Simulation summary

At the r2SCAN level, Cd₄Zn₂S₃Se₃ in P3m1, no. 156 shows an a-axis length of 4.121 Å and a unit-cell edge length c of 20.47 Å.
At the PBE level, CaMg₂As₂ in C2/m, no. 12 shows a cell volume per atom of 23.7 Å^3/atom. Experiment gives CaMg2As2 (P-3m1) a volume of 23.26 Å³/atom (diffraction).
At the PBE level, a (010) film of BeNi3Al2 (about 12 Å thick ({110} on the underlying cubic axes)) shows a DOS near EF (about ±0.2 eV) of 0.499 states/eV per atom.
According to r2SCAN, a neutral Si vacancy (4-fold site) in GeSi5N8 in R-3m (28-atom cell) has a net spin magnetization integrated over the cell of 2 μB and a largest on-site spin moment of 0.511 μB.
According to SevenNet-l3i5 (machine-learned potential), PtPdGeSi in Pmn2₁, no. 31 has a lowest Γ-point phonon frequency excluding acoustic modes (imaginary reported as negative) of 34.22 cm^-1.
At the r2SCAN level, the (112̄0) surface of ordered AlP₀.₅As₀.₅ in P3m1, no. 156 (thickness t = 7.9 Å) shows an electron affinity (EA) of 3.81 eV.
At the r2SCAN+D3(BJ)+SOC level, Y₂GeI₂ in R3̄m, no. 166 (remark: doubtful: it includes the strain energy of another functional's geometry) shows a formation energy from the elements of -1.61 eV/atom.
At the PBE0@PBE level, the (110) surface of zinc-blende SiGe in F-43m (5.9 Å film, hydrogen-capped) shows an electron affinity (EA) of 2.59 eV.
According to PET-MAD-S 1.6 (machine-learned potential), the (100) surface of Nb₂WMo₂ in C2/m, no. 12 (thickness t = 13.0 Å) has a surface energy per unit area of 2.69 J/m2.
According to HSE06@PBE, the (100) surface of Zn₃SSe₂ in Cmc2₁, no. 36 (thickness t = 11.7 Å) has a theoretical smallest valence-to-conduction band gap at the same k-point of 3.193 eV.
According to PBE, a neutral Se antisite on the Nb site in a sheet of niobium diselenide (36-site supercell) has a vertical distance between the top and bottom atoms of 3.451 Å, an average displacement of first-nearest-neighbor atoms away from the defect site of -0.061 Å and a greatest distance moved by any host atom of 0.209 Å.
At the r2SCAN level, a F dopant on an O site (next to 4 Be) in Be₃CuO₄ in Amm2, no. 38 (1-in-16 replacement) shows a net spin magnetization integrated over the cell of 3 μB and a largest on-site spin moment of 0.536 μB.
At the PBE+D3(BJ) level, a neutral Se-on-Te antisite in a sheet of InGaSeTe (36-atom cell) (remark: doubtful) shows an electron affinity (EA) of 4.37 eV.
According to PET-OMat-S (machine-learned potential), a neutral vacancy on the Cu sublattice in Ti₂CuAl in Pmmm, no. 47 (vs. pure elements, 32 atoms/cell) has an E_form of 1.82 eV.
At the PBE level, AgFeAs in P4/nmm, no. 129 shows a bulk modulus K of 115 GPa.
At the r2SCAN level, the (001) surface of tetragonal germanium dioxide (thickness t = 7.3 Å) shows a surface energy per unit area of 2.43 J/m2.